Computed values

Compound	Space group	Functional	Remark	Result	experiment
scheelite-type BaMoO4	I41/a	r2SCAN0	-	lattice constant a 5.595 Å; lattice constant c 12.685 Å	a = 5.58, c = 12.82 Å (scheelite, synchrotron powder X-ray diffraction)
chromium(II) fluoride (CrF₂)	P2₁/c	r2SCAN+D3	D3 may have made this false	lattice constant a 3.559 Å; lattice constant b 4.635 Å; lattice constant c 5.494 Å; cell angle β 121.93 degrees	a = 3.505 Å (diffraction cell quoted from ICSD 31827, on the paper's own axes)
La₄FeSb₂Se₁₀	Pbcm	HSEsol	-	theoretical band gap 1.7 eV	-
SnGeS3	P21/c	vdW-DF2	-	formation energy -0.5 eV per atom	-